First-principles data

formula  symmetry  case  method  remark  result  expt.
MoSSe  -  sheet, +2.4% biaxial strain in its plane  PBEsol  without LO-TO splitting  highest-frequency Γ mode without LO–TO splitting 428 cm-1  -
cinnabar (HgS)  -  -1.5% biaxial strain in the (10-10) plane  PET-MAD-S 1.6+D3(BJ) (machine-learned potential)  -  lowest optical phonon frequency at Γ (imaginary shown as negative) 39.79 cm-1  -
NbTa  P4/nmm  P4/nmm order with 25% unlike pairs  revPBE  -  density of states within about 0.4 eV of the Fermi energy 1.362 states/eV per atom  -
Sc₄Li₁₂SO₁₁  Amm2  -  r2SCAN+rVV10  doubtful  electron band mass 0.76 m_e  -
Ga3AlN4  P3m1  +2% biaxial strain in the (0001) plane  PET-MAD-S 1.6 (machine-learned potential)  without LO-TO splitting  highest-frequency Γ mode without LO–TO splitting 754 cm-1  -
ZnHgTe₂  P-4m2  -  PET-OMat-S (machine-learned potential)  -  cell volume per atom 33.1 Å³/atom  -
CO₂  P4₂/mnm  -  r²SCAN  -  relative total energy (P6222 phase taken as zero) 815.2 meV/atom  -
Ga₂In₂P₂SbAs  Cm  -  PET-MAD-S 1.6 (machine-learned potential)  -  cell volume per atom 25.6 Å³/atom  -
Ti₂HfSiO₈  Pm  -  rSCAN  -  electron band mass 1.11 m_e  -
MnSi  P6₃/mmc  started as NiAs type  LDA  -  density of states within about 0.2 eV of the Fermi energy 0.956 states/eV per atom; mean Fermi speed 2.880 10⁵ m/s; largest on-site spin moment 0.000 Bohr magnetons  MnSi (P213): ordered moment 0.4 μB (for Mn, roughly, in the limit of 0 K)
CuNi₂Co  P-6m2  -  PET-OMat-S (machine-learned potential)  -  elastic tensor component C44 59.79 GPa; Poisson's ratio from the Hill-averaged bulk and shear moduli 0.314; isotropic aggregate VP 5.608 km s⁻¹; polycrystalline transverse sound velocity 2.919 km s⁻¹; Debye temperature from elastic constants 436.7 K  -
CdGeAs₄P₂  P-6m2  at 6 GPa  PBEsol  -  cell volume per atom 17.5 Å³/atom  -
ZnMgO₂  P3m1  -  MACE-MPA-0 (machine-learned potential)  without LO-TO splitting  highest-frequency Γ mode without LO–TO splitting 507 cm-1  -
HgRb₂F₄  I4/mmm  at 0.5 GPa  PBEsol  -  cell volume per atom 20.3 Å³/atom  -
Zn6SSe5  Cm  -  vdW-DF-cx+U  -  electron band mass 0.11 m_e  -
PbSnIn₂Sr₂  P3m1  on the lattice of Sr2In2GaPb  PBE  -  mean nearest-neighbour distance 3.072 Å; Sn-site bond length averaged over the 3 nearest neighbours 2.916 Å  -
VPdGa  Amm2  -  PBE  -  formation enthalpy -0.32 eV per atom  -
Co₂Fe₃  Fmmm  +2.25% biaxial strain in the (001) plane  PET-OMat-S (machine-learned potential)  -  energy difference ΔE with respect to the unstrained lattice 10.25 meV/atom; mean biaxial stress (tension positive) 6.186 GPa  -
HfGeO₄  Cmmm  -  PET-OMat-S (machine-learned potential)  -  bulk modulus 206 GPa  HfGeO4 (I41/a): bulk modulus 242 GPa
Ga2PSb  P3m1  -  PBEsol  -  density 5.018 g cm⁻³; mean nearest-neighbour distance 2.435 Å; cell length a 4.069 Å; lattice constant c 6.741 Å; P-site bond length averaged over the 4 nearest neighbours 2.429 Å  -
NbP  I4₁md  at 2.5 GPa  MACE-MPA-0 (machine-learned potential)  -  cell volume per atom 15.4 Å³/atom  -
Pb₃AgLa₅  P6₃/mcm  +1.6% biaxial strain in the (10-10) plane  PBE  doubtful  density of states within about 0.4 eV of the Fermi energy 1.014 states/eV per atom  -
GaScN₂  P4/mmm  -  PBE  -  cell volume per atom 10.8 Å³/atom  -
YSc₅N₆  C2/m  -  PET-OMat-S (machine-learned potential)  without LO-TO splitting  highest-frequency Γ mode without LO–TO splitting 639 cm-1  -
RuTiO₃  R3c  at 7.5 GPa  PBE+D2  -  hole effective mass (harmonic mean over directions) 0.790 m_e  -
PbHg₄SiP₄  Amm2  at 3 GPa  PBEsol  -  cell volume per atom 19.6 Å³/atom  -
cubic perovskite NbKO₃  -  +0.75% biaxial strain in the (001) plane  GW (G₀W₀@PBEsol)  -  calculated minimum direct band gap 3.248 eV  -
HfWSSe₃  P3m1  -  optB88-vdW  -  density of states within about 0.2 eV of the Fermi energy 0.231 states/eV per atom  -
Sn3Ge2  R-3m  on the lattice of Pb3Ge2  rVV10  -  mean nearest-neighbour distance 3.153 Å; Sn-site bond length averaged over the 12 nearest neighbours 3.482 Å  -
Co₃TeO₆  R-3  -  PBEsol  -  density 6.163 g cm⁻³; mean nearest-neighbour distance 1.951 Å; cell length a 8.264 Å; lattice constant c 10.94 Å; Co-site bond length averaged over the 6 nearest neighbours 2.118 Å  -
GeSi2O6  C2  -1% uniaxial strain along [100]  rigid-ion Morse (force field)  -  energy difference ΔE with respect to the unstrained lattice 0.250 meV/atom; uniaxial stress (+ tensile, − compressive) -0.565 GPa  -
RuZrSr₂O₆  I4/m  +0.8% uniaxial strain along [001]  PBEsol  -  average lateral strain -0.215 %  -